Simulation summary

Calculations on spinel ZnSc<sub>2</sub>S<sub>4</sub> with r²SCAN+D3 yield a formation enthalpy of -1.86 eV/atom. With r²SCAN+D4, we obtain for pyrite-type rhodium diselenide a formation enthalpy of -0.47 eV/atom. With GGA-PBE, we obtain for CaTa2O6 in Pnma a static dielectric constant of 47.9. In experiments on CaTa2O6 (phase not stated), the static permittivity is 21.2 (ceramic, microwave frequency). With MACE-MPA-0 (a learned potential that was trained on PBE), at its own relaxed structure and not DFT's, we obtain for monoclinic lithium zirconate in C2/c, #15 a formation enthalpy of -2.65 eV/atom. Measurements on it find a formation enthalpy of -1762 kJ/mol (298 K, Kubaschewski's thermochemical tables).